When As replacing Se (AsSe) (site 2 of 4) in a sheet of WMo₂Se₄Te₂ (site fraction 1/12) is calculated with r2SCAN meta-GGA, the theoretical widest gap near the Fermi level is 1.348 eV and the theoretical gap between filled and empty levels is 0.000 eV.
When Sn2GeS2Se4 [P3m1] is calculated with HSE06+D3(BJ), the theoretical widest gap near the Fermi level is 0.622 eV and the theoretical gap between filled and empty levels is 0.622 eV.
We ran DD-r2SCANH on a neutral Cd antisite on the Mg site (CdMg) in MgCd₅S₆ [P3m1] (supercell of 48 atoms) and found that its theoretical widest gap near the Fermi level is 2.985 eV and its theoretical gap between filled and empty levels is 2.985 eV.
When a neutral In-on-Al antisite (site 1 of 2) in InAl4N5 [Imm2] (50-atom cell) is calculated with DD-r2SCANH, the theoretical widest gap near the Fermi level is 4.076 eV and the theoretical gap between filled and empty levels is 4.076 eV. Experimentally, Al0.8In0.2N (alloy, P63mc) has a band gap of 4.44 eV (film, in the basal plane, 300 K, spectroscopic ellipsometry).
When a neutral Mg interstitial (Mgᵢ) in MgZn₂S₃ [P6₃mc] (supercell of 36 atoms) is calculated with DSH (remark: doubtful), the theoretical widest gap near the Fermi level is 2.005 eV.
We ran r2SCAN meta-GGA on W replacing Cd (WCd) in B1 CdS (site fraction 1/16) (remark: doubtful: the moment doesn't fit the electron count, so bands are partly filled on this k-mesh) and found that its theoretical widest gap near the Fermi level is 0.600 eV and its theoretical gap between filled and empty levels is 0.000 eV. Measurements on undoped CdS (hexagonal) find a band gap of 2.5 eV (direct, bulk).
When H₄CoO₂Br₂ [C2/m] is calculated with DFT (PBEsol), the theoretical widest gap near the Fermi level is 0.624 eV and the theoretical gap between filled and empty levels is 0.295 eV.
We ran DFT (PBEsol) on Ga replacing In (GaIn) in ordered In₀.₂₅Al₀.₇₅As [Pmm2] (site fraction 1/4) and found that its theoretical widest gap near the Fermi level is 1.245 eV and its theoretical gap between filled and empty levels is 1.245 eV.
We ran PBE0-1/3 on a neutral O vacancy (site 2 of 4) in BaThP2O8 [C2/c] (48-atom cell) and found that its theoretical widest gap near the Fermi level is 6.827 eV and its theoretical gap between filled and empty levels is 6.827 eV.
We ran vdW-DF-cx on ScBiSe₃ [R3m] and found that its theoretical widest gap near the Fermi level is 1.178 eV and its theoretical gap between filled and empty levels is 1.178 eV.
We ran DSH on Mg replacing Hf (MgHf) in HfS₃ [P2₁/m] (12.5% Mg doping) (remark: doubtful: the cells may be in different spin or electronic states, so their differences needn't come from the stated change) and found that its theoretical widest gap near the Fermi level is 1.344 eV, its theoretical gap between filled and empty levels is 1.344 eV, its net spin moment of the cell is 2 μB and its largest spin moment on one atom is 0.299 μB. Experiment gives undoped HfS3 (P21/m) a band gap of 1.95 eV.
When Bi replacing Pb (BiPb) (site 3 of 4) in Pb₈S₆SeTe [P2/m] (site fraction 1/16) is calculated with HSE06 hybrid DFT, the theoretical widest gap near the Fermi level is 0.604 eV and the theoretical gap between filled and empty levels is 0.000 eV.